Simulation summary

At the r2SCAN level, In₄AlP₄Sb (space group Imm2, No. 44) (+0.75% strain applied along the [010] axis) shows a lowest zone-center optical phonon frequency (negative if imaginary) of 39.50 cm-1.
At the HSE06 level, ZnO (zinc monoxide) (space group P6₃mc, No. 186) shows a V/N of 11.9 A^3/atom.
At the MS0 level, InGaAl₂N₄ (space group I4̄, No. 82) (ε_biax = +3% in the (001) plane) shows an energy difference ΔE with respect to the unstrained lattice of 14.32 meV atom⁻¹ and a mean in-plane stress (negative in compression) of 6.321 GPa.
At the PET-OMAD-S (machine-learned potential) level, CdIn₄As₄S (space group R3m, No. 160) shows a V/N of 27.6 A^3/atom.
At the r2SCAN level, Cd₃ZnTe₄ (space group R3m, No. 160) (remark: without LO-TO splitting) shows a highest-frequency Γ mode without LO–TO splitting of 181 cm-1.
At the PBEsol level, Nb₂Ta (space group C2/m, No. 12) (+1% strain applied along the [100] axis) (remark: doubtful: it relaxed to a cell whose proportions differ from the given one's by over 8%) shows a V/N of 17.6 A^3/atom.
According to rev-vdW-DF2, 1T-HfTe2 (space group P-3m1) (remark: without LO-TO splitting) has a highest-frequency Γ mode without LO–TO splitting of 179 cm-1.
At the r2SCAN level, Sc₃IrRuTl (space group I4/mmm, No. 139) shows a density of states within about 0.4 eV of the Fermi energy of 0.329 states/eV per atom, a maximum zone-centre vibrational frequency of the computational cell of 329.3 cm-1 and an excess enthalpy over a mechanical mixture of P4/mmm Sc₃Ru₂Tl and P4/mmm Sc₃Ir₂Tl of -25.11 meV atom⁻¹.
At the r2SCAN level, Sr₂CaS₃ (space group P3̄m1, No. 164) shows a formation energy of -2.45 eV atom⁻¹.
According to SOGGA, Hg₃ZnSeTe₃ (space group Pmm2, No. 25) (remark: without LO-TO splitting) has a highest-frequency Γ mode without LO–TO splitting of 186 cm-1.
In the lab, InNbO4 (P2/c) shows a volume of 11.96 Å³/atom (diffraction). At the r2SCAN level, InNbO4 (space group F-43m) shows a V/N of 29.5 A^3/atom.
Experiment gives ZnMoO4 (P-1) a volume of 14.27 Å³/atom (diffraction). According to HSE06, monoclinic zinc molybdenum oxide has a V/N of 11.0 A^3/atom.